Computed values

1. Hg<sub>3</sub>SeTe<sub>2</sub> (P3m1), (11-20) facet, 6.8 Å film: GGA-PBE calculated bandgap energy 0.8 eV
2. ordered GeS<sub>0.5</sub>Se<sub>0.5</sub> (Pmc2<sub>1</sub>), freestanding sheet, 4 layers: HSE06@PBE calculated bandgap energy 1.2 eV; vs measured: bulk GeS0.5Se0.5 (alloy, Pnma): band gap 1.38 eV (polarised absorption and photoreflectance)
3. Ga<sub>3</sub>TeSe<sub>2</sub> (Cm), freestanding sheet, 1 layer: PBE0@PBE calculated bandgap energy 3.2 eV
4. ferroelectric orthorhombic zirconia, (100) facet, 5.3 Å film: HSE06@PBE calculated bandgap energy 5.7 eV; vs measured: ZrO2 (phase not stated): band gap 5.8 eV (gate oxide)
5. Na<sub>3</sub>LiV<sub>4</sub>O<sub>12</sub> (C2): HSE calculated bandgap energy 4.7 eV
6. GST124 (R3m), freestanding sheet, 2 layers: r²SCAN+rVV10 (remark: doubtful: the gap is so narrow that the bands may be crossed or inverted) calculated bandgap energy 0.1 eV
7. indium nitride: HSE calculated bandgap energy 0.7 eV; vs measured: band gap 0.7 eV (approximate)
8. MgAl (P2/m), (001) facet, 7.6 Å film: GGA-PBEsol calculated bandgap energy 0.0 eV; vs measured: bulk MgAl (phase not stated): band gap 0 eV (metallic, no gap)
9. bcc strontium, (311) facet, 6.5 Å film: GGA-PBEsol calculated bandgap energy 0.0 eV; vs measured: bulk Sr (phase not stated): band gap 0 eV (metallic, no gap)
10. InGaSeTe (R3m): HSE06@PBE calculated bandgap energy 0.0 eV
11. stishovite (silica) (P4<sub>2</sub>/mnm), (101) facet, 11.3 Å film: rVV10 calculated bandgap energy 3.7 eV; vs measured: bulk SiO2 (P42/mnm): optical gap 8.75 eV (single crystal, 290 K, optical absorption threshold)
12. GeBi2Se2Te2 (R3m): HSE calculated bandgap energy 0.8 eV
13. monoclinic indium monoselenide, freestanding sheet, 2 layers: HSE06@PBE calculated bandgap energy 2.1 eV; vs measured: InSe (rhombohedral gamma, R3m): band gap 1.34 eV (few layers, 12 nm, photoluminescence)
14. titanium dioxide, (110) thin film, about 13 Å thick, with Se for the outermost O: GGA-PBE (remark: doubtful: so small a gap may close between the k-points) calculated bandgap energy 0.1 eV
15. magnesium oxide: GGA-PBE calculated bandgap energy 4.8 eV; vs measured: band gap 7.5 eV (rocksalt, approximate value)
16. beta-gallium selenide, freestanding sheet, 1 layer: r²SCAN calculated bandgap energy 2.6 eV; vs measured: GaSe (P63/mmc): band gap 3.0 eV (film, doped, 2 layers, 77 K, scanning tunnelling spectroscopy)
17. CaO, (001) film, about 14 Å thick, with Mg for the outermost Ca: HSE calculated bandgap energy 4.4 eV
18. BaSO3 (Pnma): GGA-PBEsol calculated bandgap energy 4.5 eV
19. Mo6CoAl (Pm-3): GGA-PBE calculated bandgap energy 0.0 eV
20. LiO<sub>4</sub>I (I4<sub>1</sub>/a), freestanding sheet, 1 layer: PBE0@PBE calculated bandgap energy 5.4 eV
21. rutile tin dioxide, (100) facet, 7.2 Å film: HSE06@PBE calculated bandgap energy 3.0 eV; vs measured: bulk SnO2 (P42/mnm): band gap 3.5 eV (approximate)
22. ZrSnS<sub>4</sub> (Imma): HSE06@PBE (remark: doubtful: the step to a band edge, which was taken from another method's bands, may not hold here) calculated bandgap energy 1.2 eV
23. Sr<sub>2</sub>HfZrO<sub>6</sub> (P2<sub>1</sub>/c), (001) facet, 5.9 Å film: GGA-PBE calculated bandgap energy 3.2 eV
24. CuPt-ordered InSb<sub>0.5</sub>As<sub>0.5</sub>, (11-20) facet, 8.9 Å film: HSE calculated bandgap energy 1.3 eV; vs measured: InSb0.5As0.5 (alloy, zinc blende, F-43m): band gap 0.11 eV (film, 5 K, magneto-infrared transmission)